Computed values

Q: What does DFT (PBE) give for rutile HfO2 in P42/mnm?
A: The direction-averaged optical dielectric constant is 4.568, the long-wavelength refractive index n∞ averaged over polarisation directions is 2.137 and the ne − no is 0.130.
Experimentally, HfO2 (phase not stated) has an electronic permittivity of 4 (refractive index squared) and a refractive index of 1.95 (infrared).

Q: What does DFT (PBEsol) give for AlCuO₆Ti₂ in R3, #146 (-0.75% biaxial strain in the (0001) plane) (remark: doubtful)?
A: The direction-averaged optical dielectric constant is 9.450 and the long-wavelength refractive index n∞ averaged over polarisation directions is 3.074.

Q: What does r2SCAN+D3(BJ) give for CdMg₂O₆Zn₃ in Cm, #8 (-0.75% uniaxial strain along [001])?
A: The direction-averaged optical dielectric constant is 3.876 and the long-wavelength refractive index n∞ averaged over polarisation directions is 1.969.

Task: estimate the DFT (PBE) result for C₂K₂Pt in P3̄m1, #164 (remark: doubtful).
Answer: direction-averaged optical dielectric constant 8.476 and long-wavelength refractive index n∞ averaged over polarisation directions 2.911

Q: What does PBE+D3(BJ) give for HfS₃SeZr in P3m1, #156 (remark: doubtful)?
A: The direction-averaged optical dielectric constant is 11.08 and the long-wavelength refractive index n∞ averaged over polarisation directions is 3.329.

Task: estimate the DFT (PBEsol) result for defect chalcopyrite HgGa2Se4 in I-4 (remark: doubtful).
Answer: direction-averaged optical dielectric constant 9.049 and long-wavelength refractive index n∞ averaged over polarisation directions 3.008

Q: What does DFT (PBE) give for rock-salt AlN (+1% biaxial strain in the (111) plane)?
A: The direction-averaged optical dielectric constant is 5.114, the long-wavelength refractive index n∞ averaged over polarisation directions is 2.261 and the ne − no is -0.016.
As measured, unstrained AlN (P63mc) has an electronic permittivity of 4.6 and a refractive index of 2.15 (at 413.3 nm).

Task: estimate the DFT (PBE) result for MgO₄Zn₃ in Pmm2, #25 (-0.75% biaxial strain in the (001) plane) (remark: doubtful).
Answer: direction-averaged optical dielectric constant 4.454 and long-wavelength refractive index n∞ averaged over polarisation directions 2.110

Task: estimate the PBE+D3(BJ) result for PdBr2 in C2/c (+2.4% shear strain between [001] and [010]) (remark: doubtful).
Answer: direction-averaged optical dielectric constant 7.063 and long-wavelength refractive index n∞ averaged over polarisation directions 2.658

Q: What does DFT (PBE) give for O₂Ti in P4₂/nmc, #137 (on the lattice of HfO2)?
A: The direction-averaged optical dielectric constant is 8.743, the long-wavelength refractive index n∞ averaged over polarisation directions is 2.957 and the ne − no is -0.613.
When unstrained O2Ti (anatase, I41/amd) is measured, the refractive index is 2.52. When unstrained O2Ti (rutile, P42/mnm) is measured, the electronic permittivity is 7.33 (low temperature) and the size of the birefringence is 0.29 (at 589 nm).

Task: estimate the DFT (PBEsol) result for wurtzite ZnTe in P63mc (remark: doubtful).
Answer: direction-averaged optical dielectric constant 8.776
In the lab, ZnTe (zincblende, F-43m) shows an electronic permittivity of 7.3.

Task: estimate the DFT (PBEsol) result for Mg₄N₄Sn in P4̄3m, #215 (remark: doubtful).
Answer: direction-averaged optical dielectric constant 6.950 and long-wavelength refractive index n∞ averaged over polarisation directions 2.636

Q: What does r2SCAN meta-GGA give for 2H-AlP (+1% uniaxial strain along [11-20])?
A: The direction-averaged optical dielectric constant is 7.379.
In the lab, unstrained AlP (F-43m) shows an electronic permittivity of 7.54.

Q: What does DFT (PBEsol) give for zinc-blende CdTe (at 4 GPa) (remark: doubtful)?
A: The direction-averaged optical dielectric constant is 8.861.
In the lab, CdTe (sphalerite, F-43m) at ambient pressure shows an electronic permittivity of 7.21.

Task: estimate the DFT (PBEsol) result for Ca₂NbO₆Sc in Pmm2, #25.
Answer: direction-averaged optical dielectric constant 4.640, long-wavelength refractive index n∞ averaged over polarisation directions 2.154 and lowest optical phonon frequency at Γ (imaginary shown as negative) 16.36 cm-1

Task: estimate the PBE+D4 result for 4H-CdI₂.
Answer: direction-averaged optical dielectric constant 5.431, long-wavelength refractive index n∞ averaged over polarisation directions 2.330 and ne − no -0.163
In experiments on CdI2 (phase not stated), the electronic permittivity is 4.3 (along c, infrared reflectivity), the refractive index is 2.7 (at 600 nm) and the size of the birefringence is 0.3 (single crystal, at 400 nm, approximate, uniaxial negative, near absorption threshold).